Crystal, Symmetry, System, Method, Remark, Theoretical band gap [eV], experiment
Br3 Se1, No. 8, -, MGGAC, -, 1.8, -
F1 Na2 S2 V1, No. 12, -, HISS, doubtful, 2.5, -
Fe6GaGe, P-6m2, -2% biaxial strain in the (0001) plane, WC, -, 0.0, -
orpiment (arsenic trisulfide), -, "+2% biaxial strain in the (010) plane, other dimensions held", r2SCAN0, -, 3.7, "unstrained As2S3 (monoclinic alpha (orpiment), P21/c): band gap = 2.7 eV (optical absorption)"
MgLaIrGe2, I-4m2, +3.6% uniaxial strain along [001], DFT (LDA), -, 0.0, -
Al3 N7 Y4, No. 160, -, CAM-B3LYP+SOC, -, 4.1, -
helium, No. 225, at 4.5 GPa, r2SCAN+D3(BJ), -, 19.6, -
lanthanum bismuthide, No. 123, at 1.5 GPa, DFT (LDA), -, 0.0, "LaBi (NaCl type, Fm-3m) at ambient pressure: band gap = 0 eV (a metal, no gap)"
Al4 Co1 Cu4 Ni1, No. 8, +0.5% uniaxial strain along [001], DFT (r2SCAN), -, 0.0, -
Al4 Co5, No. 139, -, HSE12s, -, 0.0, -
alpha-CTa2, -, at 2.5 GPa, r2SCAN+rVV10, -, 0.0, "CTa2 (P-3m1) at ambient pressure: band gap = 0 eV (a metal, no gap)"
Cd2 Pb3 Se5, No. 166, +2% uniaxial strain along [11-20], hybrid DFT (HSE06), -, 0.8, -
HgSnSTe, P4/mmm, at 2 GPa, HSEsol, -, 0.0, -
As2 Mg2 Zn1, No. 72, -, DFT (r2SCAN), -, 0.2, -
Na2Hg2GeSn, P-6m2, -, BEEF-vdW, -, 0.0, -
Ga1 O6 Sc3, No. 146, -, evGW0@r2SCAN, -, 7.1, -